Calculated properties

B4N3P (space group Cm), (010) surface, 5.5 Å film by HSE06@PBE (remark: doubtful: the cells may differ in a second way, such as a distortion that only some of them made, so their differences needn't come from the stated change) => ionization energy 6.41 eV
In$_2$S$_2$Se(100) surface (space group C2, #5), slab thickness = 19.8 Å by r²SCAN+D3(BJ) => calculated electronic band gap 0.75 eV
Mg$_5$ZnO$_6$ (space group Cm, #8) by HSE06 => calculated largest gap near E$_F$ 4.399 eV, calculated gap between the highest occupied and lowest unoccupied levels 4.399 eV
KMo$_2$AgC$_2$(11$\bar{2}$0) surface (space group P$\bar{6}$m2, #187), slab thickness = 7.8 Å by PBEsol => surface energy per unit area 1.18 J/m^2
δ-titanium hydride (space group Fm$\bar{3}$m, #225), N atom occupying a H lattice site, substituted fraction x = 1/16 by vdW-DF2 => mean density of states in a window of roughly ±0.4 eV centred on E$_F$ 0.434 states/eV per atom
rock-salt titanium carbide by rSCAN => mean density of states in a window of roughly ±0.2 eV centred on E$_F$ 0.129 states/eV per atom
2H-tungsten disulfide, 2D sheet, 2-layer by rev-vdW-DF2 => calculated electronic band gap 1.41 eV; vs lab value: WS2 (monolayer 1H, P63/mmc): optical gap = 2.1 eV (monolayer, 78 K, photoluminescence)
PtPdZn$_2$ (space group Cmcm, #63) by PBE (remark: doubtful: it includes the strain energy of another functional's geometry) => formation energy from the elements -0.54 eV atom⁻¹
NaBeSb (space group P6$_3$/mmc, #194), neutral vacant Sb site, -1.6% biaxial strain in the (0001) plane, 24-atom supercell by PBE0 (remark: doubtful: the step to a band edge, which was taken from another method's bands, may not hold here) => calculated gap between the highest occupied and lowest unoccupied levels 0.000 eV
Ge$_2$Sb$_2$Se$_3$S$_2$ (space group Cm, #8) by LDA => crystallographic density D$_x$ 5.412 g/cm^3, mean nearest-neighbor separation 2.589 Å, lattice parameter a 12.25 Å, b-axis lattice constant 5.544 Å, cell length c 8.672 Å, β (conventional cell) 134.0 deg
W2MoGe2Si4 (space group Fmm2), (100) surface, 4.6 Å film by PBEsol => surface energy per unit area 2.16 J/m^2
Zr$_6$CO (space group P312, #149) by MACE-MPA-0 (machine-learned potential) => mean atomic volume 18.7 Å3/atom